LDA gives cubic perovskite lead titanate a C44 of 103.3 GPa, a Poisson's ratio (Hill) of 0.283, an isotropic aggregate V_P of 6.352 km s⁻¹, a shear sound speed (polycrystalline) of 3.497 km s⁻¹ and a Debye temperature derived from elastic moduli of 510.4 K. When it is measured, the C44 is 62 GPa (cubic paraelectric, 783 K). When PbTiO3 (tetragonal perovskite, P4mm) is measured, the Poisson's ratio is 0.2. When PbTiO3 (P4mm) is measured, the Debye temperature is 337 K (polycrystal, calorimetric, specific heat). SevenNet-0 (machine-learned potential) gives lanthanum yttrium oxide (LaYO₃) [P3m1] a formation energy from the elements of -3.47 eV atom⁻¹. PBEsol predicts that the iron nickel platinum boride Fe₂NiPtB₄ [Pm] has an atomic volume of 8.4 Å^3/atom. PBE gives the sodium silver fluoride Na₅AgF₆ [P2/m] (+1.6% uniaxial strain along [100]) an electron effective mass of 0.70 m_0. PBEsol predicts that IrWO5 [Amm2] has a volumetric mass density of 8.289 g/cc, a mean NN distance of 1.893 Å, an a-axis length of 3.770 Å, a b-axis length of 3.924 Å, a unit-cell edge length c of 12.35 Å and a mean distance d_avg of the 6 nearest atoms from the Ir site of 1.965 Å. PBEsol gives GaAlPAs [R3m] an a-axis length of 3.934 Å, a unit-cell edge length c of 19.27 Å, a volumetric mass density of 3.909 g/cc, a mean NN distance of 2.385 Å, a smallest first-neighbour distance of gallium of 2.362 Å and a longest Ga–neighbour distance in the first coordination sphere of 2.428 Å. PBE+D3(BJ) gives 6H-cadmium iodide [P-3m1] (+3% biaxial strain in the (0001) plane) a lowest optical phonon frequency at Γ (imaginary shown as negative) of 13.53 cm-1. PBEsol gives HfNb3Si3Ge [Pm] (+1% uniaxial strain along [010], other dimensions held) an average DOS within approximately ±0.2 eV of the Fermi level of 0.561 states/eV per atom, an energy relative to the unstrained structure of 1.382 meV per atom and a uniaxial stress (tension positive) of 2.626 GPa. PBE gives the manganese cobalt nickel carbide MnCo₂NiC₂ [C222] an a-axis length of 4.868 Å, a b-axis length of 8.404 Å and a unit-cell edge length c of 8.241 Å. PBE gives the hafnium titanium oxide Hf₃TiO₈ [P2/m] an atomic volume of 12.3 Å^3/atom. WC predicts that the Co-Ni-Al compound CoNiAl₂ [P2/m] has a net spin moment of 0.16 μB/atom. optB86b-vdW gives high quartz (silica) a calculated E_g of 5.52 eV. As measured, SiO2 (α-quartz, P3121) has a band gap of 8.9 eV.